DFT results

Within LDA, GeO6SiSn in P2 is found to have a theoretical smallest valence-to-conduction band gap at the same k-point of 2.967 eV.
WMoTe4 in P-6m2 (+3% biaxial strain in the (0001) plane) was studied in SCAN, where its average electron effective mass equals 0.70 m_e.
In experiments on AlAs (F-43m), the volume is 22.67 Å³/atom (diffraction). wurtzite aluminum arsenide was studied in r²SCAN, where its cell volume per atom equals 22.9 Å3/atom.
Within GGA-PBE, CdMn3Te4 in P-3m1 (remark: not the ground state) is found to have a density of states within about 0.2 eV of the Fermi energy of 0.592 states/eV per atom, a spin polarisation of the electronic states near the Fermi level of 10.45 % and a largest atomic spin magnetic moment of 3.860 Bohr magnetons.
Al3B5N8 in C2 (biaxially strained by +3% in the (100) plane) was studied in rev-vdW-DF2, where its largest B–ligand distance in the first coordination shell equals 1.617 Å and its out-of-plane strain ε_⊥ for the (100) orientation equals -3.231 %.
Within GGA-PBEsol, InN6Sc2Y3 in P2/m (under uniaxial strain of +1.5% in the [100] direction) is found to have a unit-cell edge length a of 5.832 Å, a lattice constant b of 3.322 Å, a cell length c of 8.127 Å, a ρ_calc of 5.859 g/cm³, an average nearest-neighbor distance ⟨d_NN⟩ of 2.325 Å and a minimum distance from Sc to its nearest neighbors of 2.291 Å.
Al2EuSi2 in P-3m1 was studied in GGA-PBE (remark: doubtful), where its density of states within about 0.2 eV of the Fermi energy equals 0.633 states/eV per atom and its spin polarisation of the electronic states near the Fermi level equals 76.93 %.
Within GGA-PBEsol, Zn3GaAlO6 in R3m (-3% uniaxial strain along [0001]) is found to have a cell volume per atom of 10.7 Å3/atom.
Within PET-OMat-S (machine-learned potential), GaInSb2 in P3m1 (under uniaxial strain of -1% in the [11-20] direction) (remark: without LO-TO splitting) is found to have an ω_max(Γ) of 191 cm⁻¹.
Within GGA-PBEsol, Al2CuSe4 in Fd-3m is found to have a ΔE_f of -0.63 eV atom⁻¹.
Within GGA-PBEsol, Ti2Fe4SnC in P4/mmm is found to have a unit-cell edge length a of 3.977 Å, a cell length c of 5.785 Å, a ρ_calc of 8.162 g/cm³, an average nearest-neighbor distance ⟨d_NN⟩ of 2.419 Å, a minimum distance from Sn to its nearest neighbors of 2.548 Å and a largest Sn–ligand distance in the first coordination shell of 2.893 Å.
AlCu4In3O8 in P2/m (under uniaxial strain of -0.5% in the [001] direction) was studied in PET-OMAD-S (machine-learned potential), where its energy difference ΔE with respect to the unstrained lattice equals 0.218 meV per atom and its uniaxial tensile stress (negative in compression) equals -1.121 GPa.